As measured, LaBi2O4I (P4/mmm) has a volume of 19.32 Å³/atom (diffraction). Calculations on LaBi₂O₄I (P4/mmm, no. 123) with r2SCAN+D4 yield a mean atomic volume of 19 Å³ per atom.
With r2SCAN+rVV10, we obtain for KBaSrPt (P3m1, no. 156) a mean atomic volume of 49 Å³ per atom.
With r2SCAN+rVV10, we obtain for YCo2B2 (I4/mmm) a heat of formation of -0.5 eV/atom.
With r2SCAN meta-GGA, we obtain for TiN: the TiN(001) surface with 1 O and 2 H added, and 1 Ti removed, structure da1e3b an energy change from the start of -1.53 eV.
With DFT-LDA, we obtain for NaVO₂(OH)₂ (Fdd2, no. 43) (compare: mixture) a LDA equilibrium volume of 10.16 Å³ per atom and a LDA-calculated formation enthalpy ΔHf at 0 K of -2.030 eV/atom.
With r2SCAN meta-GGA, we obtain for RhCu4Zn (Cmmm) a heat of formation of -0.1 eV/atom.
With HSE06 hybrid DFT, we obtain for CN/F/P-terminated 3C-SiC(111) (C face, θ = 1/3 each, ε = −0.7%) a depth of the valence band maximum below the vacuum level of 9.93 eV and an electron affinity χ of 7.75 eV.
With r2SCAN+rVV10, we obtain for LiOsP (P4/nmm, no. 129) a mean atomic volume of 15 Å³ per atom.